| Compound | Symmetry | Case | Theory | Remark | Result | measured |
|---|---|---|---|---|---|---|
| SrHgGeSe4 | Ama2 | - | r2SCAN | - | atomic volume 29 Å³/atom | volume = 27.61 Å³/atom (293 K, diffraction) |
| Pt3Rh2Al | Cmmm | on the lattice of Pt3Cu2Al | r2SCAN | - | density of states N(E) averaged over approximately E_F ± 0.4 eV 1.094 states/eV per atom; Hill shear modulus 66.01 GPa; VRH Young's modulus 185.0 GPa; Hill-averaged Poisson ratio 0.401; polycrystalline longitudinal sound velocity 4.912 km/s; isotropic aggregate V_S 1.995 km/s | - |
| C2Hf3Te2Zr | P3m1 | - | RPA@r2SCAN | - | formation energy -1.0 eV/atom | - |
| AlAs3Ga5N3 | P3m1 | - | SevenNet-0 (machine-learned potential) | - | formation energy -0.1 eV/atom | - |
| Cd3Mg2Se3Te2 | R3m | -1.5% biaxial strain in the (10-10) plane | r2SCAN | - | length of lattice vector a 4.454 Å; length of lattice vector c 53.13 Å; ρ 4.868 g/cc; average nearest-neighbor distance 2.643 Å; minimum first-shell coordination distance d_min of Mg 2.548 Å; largest Mg–ligand distance in the first coordination shell 2.737 Å | - |
| HKSn | P21/m | - | PET-OMat-S (machine-learned potential) | without LO-TO splitting | ω_max(Γ) 1411 cm⁻¹ | - |
| Ge2NbSc2Ti | P-4m2 | +1.5% biaxial strain in the (001) plane | PBEsol | - | atomic volume 19 Å³/atom | - |
| BSeV | R-3m | - | rVV10 | - | computed bandgap energy 0.0 eV | - |
| AgAlY | P-62m | - | r2SCAN | - | ρ 5.829 g/cc; average nearest-neighbor distance 2.836 Å; length of lattice vector a 7.227 Å; length of lattice vector c 4.228 Å; closest interatomic contact involving silver 2.713 Å | - |
| IrLa3Ni2Pb3 | P-62m | -2.25% biaxial strain in the (0001) plane | r2SCAN | - | length of lattice vector a 7.446 Å; length of lattice vector c 4.314 Å; ρ 10.80 g/cc; average nearest-neighbor distance 2.894 Å; minimum first-shell coordination distance d_min of Ir 2.896 Å; largest Ir–ligand distance in the first coordination shell 3.053 Å | - |
| Ge2LaTa2 | I4/mmm | - | LDA | - | density of states N(E) averaged over approximately E_F ± 0.2 eV 0.343 states/eV per atom | - |
| C16H10HgN4S4 | C2 | -2.4% biaxial strain in the (001) plane | HSE06+D3 | - | computed lowest direct bandgap 3.485 eV | - |
| HgPb3Se2Te2 | Cmmm | -1.2% biaxial strain in the (010) plane | r2SCAN | - | length of lattice vector a 8.630 Å; cell length b 13.08 Å; length of lattice vector c 4.301 Å; ρ 8.449 g/cc; average nearest-neighbor distance 3.007 Å; minimum first-shell coordination distance d_min of Te 2.924 Å | - |
| MnV5B8 | C2 | -1% biaxial strain in the (100) plane | PBEsol | - | atomic volume 8 Å³/atom | - |
| I4MgV | C2/m | spins 120° spiral | LDA | - | magnetization M 0.0 μB per atom | - |
| Ge5Pb | P21/m | - | r2SCAN | - | density of states N(E) averaged over approximately E_F ± 0.4 eV 0.079 states/eV per atom | - |